[DFT (PBEsol)] rhombohedral NaBiS2 (R-3m, rhombohedral): atomic volume = 23 A^3/atom
[MACE-MPA-0 (machine-learned potential)] CaCdBi4O12 (Pm): atomic volume = 15 A^3/atom
[DFT (PBEsol)] rhombohedral MgCd2Zn2Te5 (R3m, rhombohedral): atomic volume = 31 A^3/atom
[PET-OMat-S (machine-learned potential)] monoclinic Ga3Al2PSb4 (Cm, monoclinic): atomic volume = 28 A^3/atom
[SevenNet-l3i5+D3(BJ) (machine-learned potential)] rhombohedral InGaAl2O6 (R3, rhombohedral): atomic volume = 10 A^3/atom
[r2SCAN meta-GGA] tetragonal HfO2 (P42/nmc, tetragonal): atomic volume = 11 A^3/atom; vs lab value: HfO2 (P21/c): volume = 11.53 Å³/atom (diffraction)
[MACE-MPA-0 (machine-learned potential)] orthorhombic GeS2 (Fdd2, orthorhombic): atomic volume = 30 A^3/atom; vs lab value: volume = 24.82 Å³/atom (diffraction)
[MACE-MPA-0 (machine-learned potential)] monoclinic ordered Ga0.5Al1.5O3 (Pm, monoclinic): atomic volume = 10 A^3/atom